Calculated properties

crystal; space group; observed; theory; mean atomic volume [Å³/atom]
Fe2Ge3; P-4c2, No. 116; -; optB86b-vdW; 13.5
LuCd4O(BO3)3; Cm, No. 8; volume = 11.77 Å³/atom (293 K, diffraction); SCAN; 11.7